Calculations on YScPt (P4/nmm) with AM05 yield a V/N of 22.5 Å3/atom.
Calculations on Ti$_{5}$Ag$_{3}$ (P$\bar{4}$m2) with PET-OMat-S (machine-learned potential) yield a V/N of 17.1 Å3/atom.
With SevenNet-l3i5 (machine-learned potential), we obtain for Cd$_{2}$ZnS$_{2}$Te (I$\bar{4}$m2) a V/N of 27.0 Å3/atom.
With PET-OMat-S (machine-learned potential), we obtain for CuZn$_{2}$Ga (P6$_{3}$/mmc) a V/N of 15.1 Å3/atom.
With MACE-MPA-0 (machine-learned potential), we obtain for cubic sodium antimonide (uniaxial strain ε = -0.5% along [001]) a V/N of 26.2 Å3/atom. Experiment gives unstrained Na3Sb (P63/mmc) a volume of 29.48 Å³/atom (diffraction).
Calculations on ordered Hg$_{0.25}$Zn$_{0.75}$Se$_{0.25}$Te$_{0.75}$ (Pmm2) with r²SCAN yield a V/N of 28.5 Å3/atom.
Calculations on monoclinic C4 K1 Na1 Pt2 Rb2 (#8) with r2SCANh yield a V/N of 24.0 Å3/atom.
With r²SCAN, we obtain for Mg2BiSbO6 (R-3) a V/N of 13.2 Å3/atom.